First-principles data

crystal, symmetry, system, method, remark, result, lab value
K2NiF4-type barium orthoplumbate, -, -, PBE, -, heat of formation -2.0 eV per atom, -
Sr3Ca2O5, "C2/m, No. 12", -, LDA, -, heat of formation -3.2 eV per atom, -
(100) TiVO4 surface, "Cmmm, No. 65", film thickness 9.7 Å, PBEsol, -, γ_surf 0.7 J/m2, -
Sb4SeTe5, -, free-standing 2D crystal, PBEsol+D3(BJ), -, ionisation energy 4.9 eV, -
GaB6As, "C2, No. 5", "neutral interstitial O atom, vs. pure elements, 32 atoms/cell", r2SCAN, -, defect formation energy -1.3 eV, -
stannous oxide, "Pmn2_1, No. 31", "free-standing 2D crystal, N = 2 layers", optB88-vdW, -, ionisation energy 5.1 eV, "SnO (P4/nmm): ionisation energy = 4.65 eV (film, p-type, measured in air, photoelectron spectroscopy in air)"
(010) KScBr4 surface, "Cmmm, No. 65", film thickness 5.3 Å, PBEsol, -, γ_surf 0.1 J/m2, -
TlGaSSe, "P3m1, No. 156", "I on the Se site (next to 3 Ga), 1/8 substitution", vdW-DF-cx, doubtful: it includes the strain energy of another functional's geometry, energy of substitution 0.7 eV, -
GaAlP2, R3m, "neutral Ga vacancy, 28-atom cell", PBE, -, "avg. 1NN radial relaxation around the defect (+ outward, − inward) -0.071 Å; largest displacement of a host atom 0.082 Å", -
lead tetrafluoride, "I4/mmm, No. 139", "neutral missing F atom (1-fold site), in the lead-rich limit, using a cell of 25 atoms", LDA, doubtful: it includes the strain energy of another functional's geometry, defect formation energy -0.6 eV, -
Ba2MoWO8, "I-4, No. 82", -, WC, -, computed electronic band gap 4.1 eV, -
(110) PdNiAu2 surface, "P4/mmm, No. 123", film thickness 4.1 Å, PBE, -, γ_surf 1.3 J/m2, -
zinc-blende GaAs, F-43m, "neutral As vacancy, 32-atom cell, Ga-rich", WC, -, defect formation energy 2.7 eV, -
HfTiNbN3, Imm2, "(010) surface, 4.4 Å film", PBEsol, -, N(E) within ~0.2 eV of EF 0.512 states/eV per atom, -
Al5P3As2, "R3m, No. 160", "neutral Al antisite on the As site (site 2 of 2), simulation box of 30 atoms", PBEsol, -, "avg. 1NN radial relaxation around the defect (+ outward, − inward) 0.079 Å; largest displacement of a host atom 0.213 Å", -
scheelite lanthanum niobate, -, -, HSE06@PBE, -, computed electronic band gap 6.2 eV, "LaNbO4 (C2/c): optical gap = 4.35 eV (from a fit that allows for excitons, at an unstated temperature, by diffuse reflectance, on a powder)"
Pt2GeSi, -, "(100)-oriented film, thickness t ≈ 7 Å (ordered-cell indices), Pb substitution at the outermost Ge sites", PBE, -, work function Φ 4.4 eV, -
Remeika phase La3Co4Sn13, -, "neutral missing Sn atom (12-fold site), vs. pure elements, 40 atoms/cell", PBEsol, -, defect formation energy 0.2 eV, -
Nb4CN3, "Fmm2, No. 42", "neutral missing N atom (site 2 of 2), vs. pure elements, 24 atoms/cell", PBEsol, -, defect formation energy 4.3 eV, -
CeFeNiSi, "Cmcm, No. 63", -, PET-OMat-S (machine-learned potential), without LO-TO splitting, highest-frequency Γ mode without LO–TO splitting 414 cm^-1, -
WMoSi4, "P2_1/m, No. 11", "neutral missing Si atom (next to 3 Mo, 5 Si and 2 W), simulation box of 24 atoms", LDA, -, N(E) within ~0.4 eV of EF 0.387 states/eV per atom, -
Bi3SbTe6, "Pm, No. 6", "free-standing 2D crystal, 1-layer", LDA, doubtful: it includes the strain energy of another functional's geometry, heat of formation -0.1 eV per atom, -
(001) GeSiO4 surface, "P2_1/c, No. 14", film thickness 7.1 Å, RPBE, -, electron affinity χ 3.9 eV, -
Li3Ga2, R-3m, "(0001) surface, 18.4 Å film", r2SCAN, doubtful, ⟨dNN⟩ 2.606 Å; smallest interatomic separation 2.535 Å, -